{"formula": "berlinite AlPO4", "sg": "P3121", "xc": "r²SCAN", "remark": "doubtful", "orientationally averaged effective hole mass (harmonic average) [m0]": 3.928}
{"formula": "MnNi3", "case": "(111) film, about 8 Å thick, with Co for the outermost Ni", "xc": "PBEsol", "work function φ [eV]": 5.11}
{"formula": "alpha-cristobalite SiO2", "sg": "P41212", "case": "(001) surface, 12.4 Å film", "xc": "HSEsol", "calculated E_g^dir [eV]": 5.404, "experiment": "bulk SiO2 (P42/mnm): optical gap 8.75 eV (single crystal, 290 K, optical absorption threshold)"}
{"formula": "Li4AgF5", "sg": "C2/m", "case": "neutral lithium-site vacancy (5-fold site), periodic cell with 30 atoms", "xc": "PBE", "net spin magnetization integrated over the cell [μ_B]": 1, "maximum local spin moment [μ_B]": 0.215}
{"formula": "ScGaYAlN4", "sg": "Pm", "xc": "PET-OMat-S (machine-learned potential)", "cell volume per atom [Å³ per atom]": 13.6}
{"formula": "2H-CuAlO2", "sg": "P63/mmc", "xc": "HSE06", "calculated E_g [eV]": 3.45}
{"formula": "Pd5Al3", "sg": "Pbam", "xc": "PBEsol", "DOS within ~0.4 eV of E_F [states/eV per atom]": 0.323}
{"formula": "AlB2-type ZrB2", "sg": "P6/mmm", "xc": "PBEsol", "calculated E_g [eV]": 0.00}
{"formula": "KRbNO8Br", "sg": "F222", "xc": "PBE", "cell length a [Å]": 7.709, "cell parameter along the b axis [Å]": 7.710, "lattice parameter c [Å]": 14.04, "density ρ [g cm⁻³]": 2.758, "average nearest-neighbour interatomic distance [Å]": 1.761, "avg. distance from Rb to its 12 NNs [Å]": 3.180}
{"formula": "ScInSi2O7", "sg": "C2", "case": "substitutional nitrogen impurity at the oxygen site (site 3 of 4), doped with 14.3% nitrogen", "xc": "LAK", "net spin magnetization integrated over the cell [μ_B]": 1, "maximum local spin moment [μ_B]": 0.572}
{"formula": "HfWNi4", "case": "(100) film, approximately 8 Å in thickness, {001}-oriented in the parent tetragonal frame, platinum in place of the outermost nickel", "xc": "SCAN", "work function φ [eV]": 5.24}
{"formula": "CeRuPO", "sg": "P4/nmm", "case": "(100) surface, 6.0 Å film", "xc": "PBEsol", "near-E_F spin polarization [%]": 60.19, "maximum local spin moment [μ_B]": 0.418}
{"formula": "gamma-potassium nitrate", "xc": "r²SCAN", "cell volume per atom [Å³ per atom]": 14.9, "experiment": "volume 15.53 Å³/atom (298 K, diffraction)"}
{"formula": "SnSi5C6", "sg": "P3m1", "case": "neutral C vacancy (site 1 of 6), 48-atom cell", "xc": "PBEsol", "average nearest-neighbor outward relaxation at the defect site [Å]": 0.044, "displacement d_max of the most displaced host atom [Å]": 0.090}
{"formula": "rutile titanium dioxide(100) surface", "sg": "P4_2/mnm", "case": "11.6 Å thick film", "xc": "LDA", "valence band maximum below the vacuum level [eV]": 7.94, "experiment": "TiO2 (P42/mnm): ionisation energy 8.2 eV ((110) face)"}
{"formula": "D022 vanadium trialuminide", "sg": "I4/mmm", "case": "substitutional tantalum impurity at the vanadium site, doped with 11.1% tantalum", "xc": "LDA", "DOS within ~0.4 eV of E_F [states/eV per atom]": 0.288}
{"formula": "HfZrO4 (HZO)", "sg": "Pmmn", "case": "substitutional tantalum impurity at the zirconium site, substituted fraction x = 1/8", "xc": "PBEsol", "energy of substitution [eV]": 3.43}
{"formula": "gallium antimonide-I", "xc": "PBE", "cell volume per atom [Å³ per atom]": 30.5}
{"formula": "Ba2SrZr3O9", "sg": "P-3m1", "xc": "PBE", "E_f [eV/atom]": -3.29}
{"formula": "BaCaSi4", "sg": "P2/m", "case": "substitutional rubidium impurity at the barium site, substituted fraction x = 1/4", "xc": "PET-OMat-S (machine-learned potential)", "energy of substitution [eV]": 1.43}
{"formula": "NbMoS4", "sg": "C2/m", "case": "sheet, 1 layer", "xc": "PBE+D3(BJ)", "average nearest-neighbour interatomic distance [Å]": 2.421, "thickness between the outermost atoms [Å]": 3.134, "cell length a [Å]": 3.245, "cell parameter along the b axis [Å]": 5.627}
{"formula": "Sr (strontium)", "sg": "Fm-3m", "xc": "revPBE", "calculated gap between the highest occupied and lowest unoccupied levels [eV]": 0.000}
{"formula": "NbSSe", "sg": "P-3m1", "case": "substitutional iron impurity at the niobium site, substituted fraction x = 1/8", "xc": "LDA", "remark": "doubtful", "DOS within ~0.4 eV of E_F [states/eV per atom]": 0.491}
{"formula": "alpha-PbO2-type germanium dioxide(100) surface", "case": "8.8 Å thick film", "xc": "HSE06@PBE", "calculated E_g^dir [eV]": 3.414, "experiment": "bulk GeO2 (rutile, P42/mnm): band gap 4.68 eV (10 K, optical absorption)"}
{"formula": "TiAl2", "sg": "I41/amd", "case": "(001) surface, 12.1 Å film", "xc": "PBE", "surface energy [J/m²]": 1.67}
{"formula": "Zr2Pt3S3Se7", "sg": "P3m1", "case": "substitutional arsenic impurity at the selenium site (site 7 of 7), doped with 14.3% arsenic", "xc": "GFN1-xTB (tight binding)", "remark": "doubtful: it relaxed to a cell whose proportions differ from the given one's by over 8%", "DOS within ~0.4 eV of E_F [states/eV per atom]": 0.531}
{"formula": "In2Ga3As5", "sg": "F222", "case": "Sn substituting for Ga (site 1 of 2), 1 in 9", "xc": "PBEsol", "cell length a [Å]": 5.872, "cell parameter along the b axis [Å]": 5.874, "lattice parameter c [Å]": 29.48, "avg. dopant–NN distance (4 neighbors) [Å]": 2.657, "relative change in mean atomic volume [%]": 2.509}
{"formula": "InGa3Al2As2N4", "sg": "Cm", "xc": "PBE", "calculated E_g [eV]": 0.00}
{"formula": "RhCo2(10-10) surface", "sg": "P-3m1", "case": "9.0 Å thick film", "xc": "PBE", "surface energy [J/m²]": 2.22}
{"formula": "SiGeO4", "sg": "C222_1", "xc": "PBEsol", "largest normal-mode wavenumber at the simulation cell's Brillouin-zone center [1/cm]": 1094, "excess enthalpy over a mechanical mixture of P41212 SiO2 and P41212 GeO2 [meV atom⁻¹]": 13.58}
{"formula": "AlGa2As3", "sg": "I-4m2", "xc": "PBE+D3(BJ)", "cell volume per atom [Å³ per atom]": 23.1}
{"formula": "InScZnO4", "sg": "R3m", "xc": "SevenNet-0 (machine-learned potential)", "remark": "without LO-TO splitting", "maximum zone-center phonon frequency (no LO-TO splitting) [1/cm]": 585}